Compound	Symmetry	Case	lab value	Method	Remark	Result
Mg5Ge	R32	-	-	SevenNet-l3i5 (machine-learned potential)	-	volume 21.6 Å³ per atom
In₂AlGa₃N₆	P31m	-	-	GGA-PBEsol	-	transverse speed of sound in a polycrystal 3.738 km/s; elastic Debye temperature 535.5 K
Al₂InAs₂Sb	Imm2	neutral H interstitial (Hᵢ), 30-atom supercell	-	HSE06	doubtful	net spin moment of the cell 1 μB
BiInAg	Imm2	-	-	r²SCAN	-	density of states within about 0.2 eV of the Fermi level 0.419 states/eV per atom; mean Fermi velocity 9.710 10⁵ m/s
RuNiSi₄	P4/mmm	-	-	PBE+rVV10L	-	calculated band gap 0.00 eV
6H-SiC	P63mc	N substituting for C (site 3 of 3), 16.7% N	undoped SiC (6H, P63mc): band gap 3.05 eV (298 K)	MS2	-	calculated widest gap near the Fermi level 1.269 eV; calculated gap between filled and empty levels 0.000 eV
GaAl₂B₃N₃P₃(101̄0) surface	P31m	9.6 Å slab	-	PBE0@PBE	-	ionization potential 5.90 eV
In	I4/mmm	(001) surface, 9.1 Å film	bulk In (I4/mmm): band gap 0 eV (a metal, no gap)	r²SCAN	-	calculated band gap 0.00 eV
zircon-type YAsO₄	I4₁/amd	-	volume 12.40 Å³/atom (diffraction)	GGA-PBE	-	volume 13.5 Å³ per atom
ordered Sn₀.₃₇₅Ge₀.₆₂₅	P3m1	P substitutional on Ge (PGe) (site 2 of 5), with 5% phosphorus	-	GGA-PBE	-	lattice constant a 4.307 Å; lattice constant c 14.14 Å; mean distance from the doped site to its 4 nearest neighbours 2.532 Å; change in volume per atom -0.167 %
AlTaN2O	Cc	Ti substituting for Ta, 1 in 6	-	PBE0	-	calculated widest gap near the Fermi level 2.665 eV; calculated gap between filled and empty levels 2.235 eV; net spin moment of the cell 1 μB; largest spin moment on one atom 0.589 μB
Al₃NiPtTi(0 1 0) surface	Amm2	3.9 Å slab	-	r²SCAN	doubtful: it includes the strain energy of another functional's geometry	surface energy 1.78 J/m²
Sn₄AuPt	R3̄m	Bi substitutional on Sn (BiSn) (10-fold site), 1/16 substitution	-	RPBE	-	density of states within about 0.4 eV of the Fermi level 0.484 states/eV per atom
chalcopyrite AlCuSe₂	-	neutral Al-on-Cu antisite (AlCu), 32-atom supercell	-	GGA-PBE	-	mean outward shift of the defect site's first shell of neighbours 0.060 Å; largest shift of a host atom 0.067 Å
ε-FeSi-type NiSi	-	Cu substitutional on Ni (CuNi), with 25% copper	-	r²SCAN	-	lattice constant a 4.524 Å; mean distance from the doped site to its 7 nearest neighbours 2.446 Å; change in volume per atom 3.886 %
CoMnBe₂(1 1 0) surface	Fm3̄m	5.6 Å slab	-	GGA-PBEsol	-	work function 5.01 eV
Al₃PAsSb(0 1 0) surface	Cm	6.1 Å slab	-	GGA-PBE	-	calculated smallest direct gap 0.319 eV
ordered Mg₀.₅Zn₀.₅O(0 1 0) surface	Cm	4.9 Å slab	-	GGA-PBEsol	-	electron affinity 3.51 eV
Na2BaMgPNO8	P3	-	-	r2SCAN+rVV10	doubtful	hole mass (harmonic mean over directions) 3.215 m_e
SrCrO4	P21/c	Y substituting for Sr, 1 in 4	-	GGA-PBEsol	-	lattice constant a 6.652 Å; lattice constant b 7.236 Å; lattice constant c 8.444 Å; mean distance from the doped site to its 9 nearest neighbours 2.478 Å; change in volume per atom -4.077 %
B₂CSe	-	two-dimensional crystal	-	revTPSS	doubtful	electron affinity 3.28 eV
Al₆YLa(112̄0) surface	P6̄m2	16.1 Å slab	-	r²SCAN	-	density of states within about 0.2 eV of the Fermi level 0.395 states/eV per atom
BiPb	-	(001)-oriented slab, ~13 Å thick, outermost Pb replaced by Sn	-	GGA-PBEsol	doubtful	density of states within about 0.2 eV of the Fermi level 0.619 states/eV per atom
MgNa₄Te₂BrCl	I4mm	-	-	r²SCAN	-	mean electron effective mass 0.35 electron masses
HfZrO4	P-4m2	neutral Zr vacancy, 48-atom cell, from the pure elements	-	MACE-MPA-0 (machine-learned potential)	-	formation energy 15.10 eV
PbSnNi₃S₂	R3̄m	-	-	HSE06	-	calculated band gap 0.00 eV
Cu₃Ni₂(0 0 1) surface	C2/m	11.8 Å slab	-	LDA	doubtful: it includes the strain energy of another functional's geometry	surface energy 2.85 J/m²
Sn₃Zr₂Se₁₀	C2/m	-	-	r2SCAN+rVV10	doubtful: it includes the strain energy of another functional's geometry	formation energy -0.84 eV per atom
InAlZnSe₄	I4̄	neutral Al vacancy defect (VAl), pure-element reservoirs, 35-atom supercell	-	r2SCAN+rVV10	doubtful: it includes the strain energy of another functional's geometry	formation energy 5.52 eV
Hf₂MgO₅	Cmcm	-	-	MACE-MPA-0 (machine-learned potential)	-	shear modulus (Hill average) 63.02 GPa; Young's modulus (Hill average) 163.3 GPa; Poisson's ratio (Hill average) 0.296; longitudinal speed of sound in a polycrystal 5.549 km/s; transverse speed of sound in a polycrystal 2.988 km/s; elastic Debye temperature 416.4 K
NiPt	R-3m	(10-10) surface, 3.9 Å film	-	GGA-PBE	-	work function 5.22 eV
Al₄Ni₃Pt	P4/mmm	-	-	GGA-PBE	-	lattice constant a 2.930 Å; lattice constant c 11.90 Å